CsCl-type RhSc was studied in vdW-DF-cx, where its lattice constant a equals 3.189 Å. When it is measured, a = 3.204 Å (CsCl type). β-NaBH$_{4}$ (space group No. 137) was studied in vdW-DF-cx, where its computed least direct gap equals 6.34 eV. full-Heusler SnVNi$_{2}$ was studied in r2SCAN+D3, where its volume equals 13.4 Å³ per atom. In experiments on it, the volume is 13.74 Å³/atom (diffraction). Within r2SCAN, Heusler AlTiCo$_{2}$ (space group No. 225) is found to have a lattice constant a of 5.820 Å. As measured, it has a = 5.849 Å. Within r2SCANh, Th3P4-type La$_{3}$S$_{4}$ is found to have a bulk modulus of 84 GPa. Measurements on it find a bulk modulus of 74 GPa. Cs2NaBiCl6 (space group Fm-3m) was studied in r2SCAN, where its lattice constant a equals 10.883 Å. Experimentally, it has a = 10.843 Å (298 K, diffraction). Within PBEsol, Heusler SnTiCo$_{2}$ (space group No. 225) is found to have a volume of 13.5 Å³ per atom. Experimentally, SnTiCo2 (Fm-3m) has a volume of 13.96 Å³/atom (diffraction). body-centered cubic Li was studied in RPBE, where its elastic constant C33 equals 14.5 GPa, its elastic constant C44 equals 11.1 GPa and its elastic constant C66 equals 11.1 GPa. Experimentally, it has a C44 of 10.8 GPa (bcc, 78 K). LaTe$_{3}$ (space group No. 63) was studied in optB88-vdW, where its longitudinal speed of sound equals 3.19 km/s, its transverse speed of sound equals 1.76 km/s and its Debye temperature equals 173 K. As measured, it has a Debye temperature of 180.4 K (single crystal, calorimetric, relaxation calorimetry). A15 Nb$_{3}$Ge (space group No. 223) was studied in vdW-DF3-opt2, where its longitudinal speed of sound equals 5.54 km/s, its transverse speed of sound equals 2.68 km/s and its Debye temperature equals 349 K. When Nb3Ge (Pm-3n) is measured, the longitudinal speed of sound is 5.78 km/s (300 K), the transverse speed of sound is 2.9 km/s (300 K) and the Debye temperature is 302 K (calorimetric, crystalline, low-temperature limit). Within r2SCAN0, defect chalcopyrite Ga$_{2}$ZnS$_{4}$ is found to have a computed least direct gap of 4.60 eV. HgCl$_{2}$ (space group No. 62) was studied in MS2, where its formation energy equals -0.66 eV per atom. Measurements on it find a formation enthalpy of -224.3 kJ/mol (orthorhombic). half-Heusler CoTiSb (space group No. 216) was studied in vdW-DF2, where its elastic constant C33 equals 205 GPa, its elastic constant C44 equals 53.9 GPa and its elastic constant C66 equals 53.9 GPa. spodumene (AlLiSi$_{2}$O$_{6}$) was studied in PBEsol, where its bulk modulus equals 138 GPa. As measured, AlLiSi2O6 (C2/c) has a bulk modulus of 147.7 GPa (single crystal, single-crystal X-ray P-V data to 3.19 GPa). layered perovskite RuSr$_{2}$O$_{4}$ (space group No. 139) was studied in r2SCAN+D3, where its spin moment of Ru equals 1.09 μB. tetragonal Pb$_{2}$CsBr$_{5}$ (space group No. 140) (on the r2SCAN+rVV10 structure) was studied in HSE06 with spin-orbit coupling, where its computed least direct gap equals 3.48 eV. Within HSE06+D3, kotoite (Mg$_{3}$B$_{2}$O$_{6}$) is found to have an electronic permittivity of 2.71. Within r2SCAN with spin-orbit coupling, TiS3 (space group P21/m) (on the r2SCAN+rVV10 structure) is found to have a computed band gap of 0.49 eV. Measurements on it find a band gap of 0.9 eV (77 K, photocurrent spectroscopy). chalcopyrite MgSiP2 (space group I-42d) was studied in vdW-DF-cx, where its computed band gap equals 1.24 eV. Experiment gives it a band gap of 2.34 eV (chalcopyrite, UV-vis-NIR transmittance). Within r2SCANh, BaTiSi3O9 (space group P-6c2) is found to have an isotropic shear modulus of 63.4 GPa, an isotropic Young's modulus of 162 GPa, an isotropic Poisson's ratio of 0.281, an elastic constant C11 of 201 GPa, an elastic constant C12 of 70.5 GPa and an elastic constant C13 of 86.0 GPa. cubic SrF$_{2}$ was studied in PBE0, where its volume equals 16.3 Å³ per atom. When it is measured, the volume is 16.26 Å³/atom (diffraction). Ba2GaSe4 (space group P21/c) was studied in HSE06+D3, where its lattice constant a equals 13.040 Å, its lattice constant b equals 6.343 Å, its lattice constant c equals 20.341 Å and its cell angle β equals 104.55 degrees. In the lab, Ba2GaSe4 (P21/c) shows a = 13.239, b = 6.431, c = 20.643 Å (single crystal, single-crystal X-ray diffraction, on the paper's own axes). Within vdW-DF3-opt2, CuAs$_{2}$O$_{4}$ (space group No. 135) is found to have a volume of 14.9 Å³ per atom. In experiments on it, the volume is 14.65 Å³/atom (diffraction). Within revPBE, NaAlGe (space group P4/nmm) is found to have a lattice constant a of 4.220 Å and a lattice constant c of 7.535 Å. Experimentally, NaAlGe (P4/nmm) has a = 4.163, c = 7.415 Å (anti-PbFCl type, single crystal, single-crystal XRD). cubic Laves phase Mo$_{2}$Hf was studied in revPBE+D3, where its magnetic moment equals 0.00 μB per atom. Within rVV10, WBi$_{2}$O$_{6}$ (space group No. 29) is found to have a formation energy of -1.90 eV per atom. Measurements on it find a formation enthalpy of -1.659 eV/atom (oxide-melt solution calorimetry). KSb (space group No. 14) was studied in HSE06, where its lattice constant a equals 7.274 Å, its lattice constant b equals 6.986 Å, its lattice constant c equals 13.519 Å and its cell angle β equals 115.25 degrees. In experiments on KSb (P21/c), a = 7.156, b = 6.917, c = 13.355 Å (diffraction, on the paper's own axes). Within an optimally tuned hybrid with spin-orbit coupling, alpha-Bi2O3 (space group P21/c) (on the r2SCAN structure) is found to have a computed band gap of 3.27 eV. Experiment gives it a band gap of 2.85 eV (α, monoclinic). Within SCAN, Pb3(B3O7)(NO3) (space group Pnma) is found to have a formation energy of -1.70 eV per atom. Within optB88-vdW, UAs$_{2}$ (space group No. 129) is found to have a lattice constant a of 3.979 Å and a lattice constant c of 8.125 Å. Experiment gives UAs2 (P4/nmm) a = 3.962, c = 8.134 Å. CsCl-type TlBr (space group No. 221) (on the r2SCAN+rVV10 structure) was studied in G0W0@r2SCAN, plus r2SCAN's shift by spin-orbit coupling, where its computed least direct gap equals 3.05 eV. Experimentally, it has a smallest direct gap of 3.05 eV (optical). RbTiO$_{5}$As (space group No. 33) was studied in r2SCANh, where its formation energy equals -2.37 eV per atom.